Simulation summary

cadmium hafnate (space group #148), at 6 GPa by DFT-PBEsol -> mean atomic volume 12.5 Å^3/atom
TiCrN (space group P4/nmm) by HSE03 -> mean atomic volume 10.1 Å^3/atom
Nb2 Re1 S6 (space group #8) by rVV10 -> mean atomic volume 19.1 Å^3/atom
tungsten(VI) sulfide (space group #221), [111] axis strained uniaxially by -0.5% by DFT-PBEsol (remark: doubtful: the k-mesh, or the interpolation on it, may be too coarse) -> mean atomic volume 25.0 Å^3/atom
Hg2 Pb1 Se1 Te2 (space group #139) by DFT-PBEsol -> mean atomic volume 27.5 Å^3/atom
As1 Cd6 Cs3 P5 Rb3 (space group #157) by DFT-PBEsol -> mean atomic volume 30.8 Å^3/atom
MnTe2 (space group P-3m1) by DFT (LDA) -> mean atomic volume 23.6 Å^3/atom; vs experiment: MnTe2 (Pa-3): volume = 27.89 Å³/atom (diffraction)
Co2 Nb2 Ti1 W1 (space group #107), +1.5% biaxial strain parallel to (001) by DFT (r2SCAN) -> mean atomic volume 15.0 Å^3/atom
Ag3 Hf1 Na1 Te4 (space group #215), [001] axis strained uniaxially by +0.8% by SevenNet-0 (machine-learned potential) -> mean atomic volume 33.3 Å^3/atom
In1 Mn1 O1 Se1 (space group #129) by BEEF-vdW -> mean atomic volume 21.9 Å^3/atom
oxygen (space group #136), at 1.5 GPa by PBEsol+D3 -> mean atomic volume 15.1 Å^3/atom
Ga1 Li2 Rh1 (space group #216), +1.2% biaxial strain parallel to (001) by rev-vdW-DF2 -> mean atomic volume 13.5 Å^3/atom; vs experiment: unstrained Ga1 Li2 Rh1 (F-43m): volume = 13.72 Å³/atom (diffraction)
Ti2CN (space group P-3m1), P-3m1 order with 100% unlike pairs by DFT-PBEsol -> mean atomic volume 9.7 Å^3/atom
As4 B2 Ga1 In1 (space group #1) by DFT (r2SCAN) -> mean atomic volume 19.2 Å^3/atom
C1 K1 N1 S1 (space group #57) by DFT-PBEsol -> mean atomic volume 20.5 Å^3/atom; vs experiment: volume = 20.93 Å³/atom (diffraction)
As3 Ga2 In4 Sb3 (space group #156) by DFT (r2SCAN) -> mean atomic volume 30.0 Å^3/atom
Ca3 Fe1 Nb2 O9 (space group #164), at 3 GPa by DFT-PBEsol -> mean atomic volume 12.0 Å^3/atom
copper indium selenide (space group #12) by PET-OMat-S (machine-learned potential) -> mean atomic volume 21.4 Å^3/atom; vs experiment: CuInSe2 (I-42d): volume = 24.29 Å³/atom (diffraction)
Al2 Mo5 (space group #12) by hybrid DFT (HSE06) -> mean atomic volume 15.3 Å^3/atom
Co1 Pt7 (space group #225) by DFT (LDA) -> mean atomic volume 14.3 Å^3/atom
Ba1 O6 Sr1 Zr2 (space group #44), [100] axis strained uniaxially by -1% by rSCAN -> mean atomic volume 14.3 Å^3/atom
Hf3Br2Cl4 (space group P3m1) by rev-vdW-DF2 -> mean atomic volume 22.4 Å^3/atom
Se2 Te1 Zn3 (space group #157) by PET-OMAD-S (machine-learned potential) -> mean atomic volume 24.2 Å^3/atom
zirconium(IV) silicate (space group #141), -1% biaxial strain parallel to (110) by rigid-ion Morse (force field) -> mean atomic volume 10.8 Å^3/atom; vs experiment: unstrained ZrSiO4 (I41/amd): volume = 10.94 Å³/atom (diffraction)